Calculated properties

tetragonal Al3CoMn2 (space group P4/mmm, No. 123) by PET-OMat-S (machine-learned potential) → shear modulus (VRH average) 91.58 GPa, aggregate Young's modulus Y (VRH) 228.4 GPa, elastic stiffness constant C11 307.2 GPa, elastic stiffness constant C12 73.98 GPa, elastic stiffness constant C13 111.9 GPa, elastic stiffness constant C33 174.5 GPa
orthorhombic CuV9 (space group Cmmm, No. 65) by GAM → cell volume per atom 13 Å³ per atom
tetragonal PtPdSi2 (space group P4mm, No. 99), +1% uniaxial strain along [100] by PBEsol → density of states N(E) averaged over approximately EF ± 0.2 eV 0.188 states/eV per atom, mean Fermi velocity ⟨vF⟩ 7.351 10⁵ m/s, E_strained − E_unstrained 0.488 meV atom⁻¹, applied uniaxial stress (σ > 0 for tension) 1.033 GPa
tetragonal TiCaO3 perovskite, -3% biaxial strain in the (001) plane by PET-OMat-S (machine-learned potential) → E_strained − E_unstrained 20.43 meV atom⁻¹, direction-averaged in-plane stress σip (positive for tension) -9.965 GPa
orthorhombic SnAg5Ca5Li (space group Imm2, No. 44) by r2SCAN → crystal density 4.967 g/cm3, average nearest-neighbour interatomic distance 3.003 Å, cell parameter a 5.114 Å, b-axis lattice constant 15.54 Å, cell length c 7.282 Å, average distance from the Ag site to its first coordination shell 3.234 Å
rhombohedral Ta5CN4 (space group R-3m, No. 166), at 6 GPa by MACE-MPA-0 (machine-learned potential) → cell volume per atom 11 Å³ per atom
monoclinic C6H6S6 (space group P2_1/c, No. 14) by r2SCAN+D3(BJ) → hole conductivity effective mass (directional harmonic mean) 3.471 m_e
rhombohedral LaFCl2 (space group R3m, No. 160), +1.5% uniaxial strain along [1-100], other dimensions held by B3LYP → calculated min. direct gap 6.460 eV
tetragonal AlNaSe2 (space group I4/mcm, No. 140) by PBEsol+D3(BJ) → elastic stiffness constant C33 128.2 GPa, elastic stiffness constant C44 19.21 GPa, Poisson's ratio (Voigt–Reuss–Hill average) 0.279
cubic CrSrF6 (space group Fm-3m, No. 225) by PET-OMat-S (machine-learned potential) → cell volume per atom 20 Å³ per atom [observed: CrSrF6 (R-3m): volume = 12.52 Å³/atom (diffraction)]
Co2CrGaO6 (space group R3) by LDA → maximum site-projected spin moment 2.361 μ_B
orthorhombic ZrGe3 (space group Cmcm, No. 63) by AM05 → calculated energy band gap 0.0 eV
triclinic VNb3O10 (space group P1, No. 1), -0.8% biaxial strain in the (001) plane by PET-OMAD-S (machine-learned potential) → E_strained − E_unstrained 0.919 meV atom⁻¹, direction-averaged in-plane stress σip (positive for tension) -1.644 GPa
Ti5Mo (space group P6/mmm) by HSE06 → calculated energy band gap 0.0 eV
rhombohedral KHoSe2 (space group R-3m, No. 166), on the lattice of HoTlSe2 by HISS → total magnetic moment per atom 1.0 μB per atom
WTe3 (space group Cmcm) by r2SCAN+rVV10 → cell parameter a 3.564 Å, b-axis lattice constant 13.72 Å, cell length c 8.422 Å, crystal density 9.138 g/cm3, average nearest-neighbour interatomic distance 2.802 Å, shortest W nearest-neighbour distance 2.760 Å
monoclinic Cu6Ag6RuCo3 (space group Pm, No. 6), -0.5% uniaxial strain along [100] by HSE06 → total magnetic moment per atom 0.5 μB per atom
cubic AgRh7 (space group Fm-3m, No. 225) by LDA → ΔEf 0.2 eV/atom
monoclinic Hf4N3 (space group C2/m, No. 12) by PET-OMAD-S (machine-learned potential) → cell volume per atom 13 Å³ per atom
cubic SnMn3 (space group Pm-3n, No. 223) by r2SCAN (remark: not the ground state) → crystal density 6.985 g/cm3, average nearest-neighbour interatomic distance 2.639 Å, cell parameter a 5.127 Å, average Mn-site bond length (14 nearest neighbors) 2.979 Å
tetragonal MgRb2Cl2Br2 (space group I4/mmm, No. 139) by optPBE-vdW → effective mass of electrons 0.38 m_e
orthorhombic Zn4RhIrSr2 (space group Amm2, No. 38) by r2SCAN+SOC → density of states N(E) averaged over approximately EF ± 0.2 eV 0.500 states/eV per atom
orthorhombic AlScAgLiSe4 (space group Ama2, No. 40) by PET-MAD-S 1.6 (machine-learned potential) → ΔEf -1.1 eV/atom
tetragonal CrLaCl2F4 (space group I4/mmm, No. 139) by MACE-MPA-0 (machine-learned potential) → cell volume per atom 24 Å³ per atom